Simulation summary

Mn4Fe2Pb3Ge3 (Pmma) (2 + 2 superlattice) was studied in PBEsol, where its magnetization M equals 0.94 μ_B/atom.
D019 WIr3 (P6_3/mmc, #194) was studied in LDA, where its D(E) averaged from about 0.4 eV below to about 0.4 eV above E_F equals 0.574 states/eV per atom.
Cu3Au-type Pt3Pb was studied in PET-OMat-S (machine-learned potential), where its V/N equals 17.6 Å^3/atom. When it is measured, the volume is 16.71 Å³/atom (diffraction).
Within r2SCAN, Cr2Ru2Fe2InGa (P-4m2) (1 + 1 superlattice) is found to have a magnetization M of 0.98 μ_B/atom.
Within r2SCAN, NbS (P-6m2, #187) is found to have a V/N of 15.6 Å^3/atom. When NbS (P-6m2) is measured, the volume is 15.55 Å³/atom (diffraction).
Hg5ZnSeSTe4 (P3m1, #156) (2 + 2 superlattice) was studied in r2SCAN, where its mass per unit volume equals 7.368 g/cm3, its nearest-neighbor distance averaged over all atoms equals 2.677 Å, its cell length a equals 4.479 Å, its c equals 43.85 Å, its mean shortest distance from S to any other atom equals 2.434 Å and its mean shortest distance from Se to any other atom equals 2.552 Å.
Within LDA+U, Cs2MnCdBr6 (P-6m2, #187) (2 + 2 superlattice) (remark: not the ground state) is found to have a calculated energy gap of 2.59 eV.
Within optPBE-vdW, CoMoAs2 (P6_3/mmc, #194) is found to have a D(E) averaged from about 0.4 eV below to about 0.4 eV above E_F of 0.505 states/eV per atom.
Pd3In (Pm-3m) was studied in PET-OMat-S (machine-learned potential), where its formation energy equals -0.45 eV per atom. Measurements on Pd3In (I4/mmm) find a formation enthalpy of -212.6 kJ/mol (powder, 320 K, liquid-tin solution calorimetry).
Within rev-vdW-DF2, Po3P2 (R-3m, #166) (remark: doubtful) is found to have a D(E) averaged from about 0.4 eV below to about 0.4 eV above E_F of 0.338 states/eV per atom.
Within PBEsol, Ca2Al2Ga2SnGe (Cmm2) (2 + 2 superlattice) is found to have a V/N of 20.5 Å^3/atom.
Within PBEsol, Gd2NiZn3 (Pmm2, #25) is found to have a cell length a of 3.471 Å, a cell length b of 4.343 Å, a c of 7.510 Å, a mass per unit volume of 8.351 g/cm3, a nearest-neighbor distance averaged over all atoms of 2.636 Å and an average distance d_avg from Gd to the 14 nearest atoms of 3.111 Å.